- ordered Ge0.25Si0.75 (space group Cmcm, no. 63): evGW@r²SCAN computed Eg 1.1 eV
- Al3As6B2In (space group P3m1, no. 156): sX-LDA computed Eg 0.0 eV
- ZrTiSi2O8 (space group I-4m2): HSE06 hybrid DFT computed Eg 4.2 eV
- RuRhP (space group F-43m): HSEsol computed Eg 0.0 eV
- F6SrV (space group R-3m, no. 166), +1% (11-20) biaxial strain: r²SCANh computed Eg 2.3 eV
- ordered Al0.25Ga0.75Te (space group Pm-3m, no. 221): HISS computed Eg 0.0 eV
- Hf2SSe5Zr (space group Cm, no. 8): DFT-LDA computed Eg 0.4 eV
- FLaTe (space group P-6m2, no. 187): B3PW91 computed Eg 1.8 eV
- N8Sc5Y3 (space group R-3m, no. 166): DFT (PBEsol) computed Eg 0.0 eV
- C6HfSi3Ta2 (space group P3m1, no. 156): HSE12s computed Eg 0.0 eV
- YNi2In (space group R-3m): HSE06 hybrid DFT computed Eg 0.0 eV
- h-MgO (space group P63/mmc), +1.5% biaxial strain in the (11-20) plane: TPSSh computed Eg 4.2 eV [expt.: unstrained MgO (Fm-3m): band gap = 7.7 eV (direct, optical)]
- GdGaO3 (space group R-3c): LDA+U computed Eg 4.0 eV
- BeBr5CsMg (space group P1, no. 1), lattice parameters set to CsMgBeCl5 values: HSE06 hybrid DFT computed Eg 5.7 eV
- NbO4Sc (space group I41/a, no. 88): HISS computed Eg 5.9 eV [expt.: NbO4Sc (monoclinic wolframite-type, P2/c): band gap = 4.8 eV (powder, UV-vis diffuse reflectance)]
- Ga2S3 (space group Pbcn): HSE06 hybrid DFT computed Eg 1.6 eV [expt.: Ga2S3 (Cc): band gap = 3.2 eV]
- MoRhAl (space group I4mm): HSE06 hybrid DFT computed Eg 0.0 eV
- Al2Au2Se3Te (space group C2, no. 5): HSE06 hybrid DFT computed Eg 1.9 eV
- InN4ScY2 (space group P4/mmm, no. 123), -1.5% (001) biaxial strain: r2SCAN meta-GGA computed Eg 0.3 eV
- ordered Mg0.5Hg0.5O (space group R-3m, no. 166), at 12 GPa: DD-r²SCANH computed Eg 3.4 eV
- VAgZn2 (space group P4/mmm): HISS+SOC computed Eg 0.0 eV
- Ga3Rh2Y (space group P6/mmm, no. 191): DFT (PBEsol) computed Eg 0.0 eV
- Ag2CdGeSe4 (space group I-4, no. 82): HSEsol computed Eg 1.0 eV
- rock-salt GaTe (space group Fm-3m), +2.25% shear strain between [001] and [110]: v2-sregTM computed Eg 0.0 eV [expt.: unstrained GaTe (layered, C2/m): band gap = 1.66 eV (300 K)]
- CoPt (space group P4/nmm, no. 129), lattice parameters set to RuPt values: DFT (PBEsol) computed Eg 0.0 eV [expt.: unstrained CoPt (P4/mmm): band gap = 0 eV (metallic, no gap)]
- AcCsSe2 (space group P63/mmc, no. 194), +1.6% (11-20) biaxial strain, out-of-plane dimension fixed: HSE06 hybrid DFT computed Eg 3.3 eV
- Al3BN3P (space group P3m1, no. 156): HSE06 hybrid DFT computed Eg 2.4 eV
- ZnIn2SnSb4 (space group I-42m): rSCAN computed Eg 0.0 eV
- Ba2Br2CN2 (space group C2/m, no. 12): HSE06 hybrid DFT computed Eg 5.0 eV
- BLiSe2 (space group I-42d, no. 122): HSE03 computed Eg 2.6 eV
- MgO3V (space group Cmcm, no. 63), uniaxial strain ∥ [001]: -2%: HSE06 hybrid DFT computed Eg 4.1 eV
- Sb3Se2 (space group R-3m, no. 166): r2SCAN meta-GGA computed Eg 0.0 eV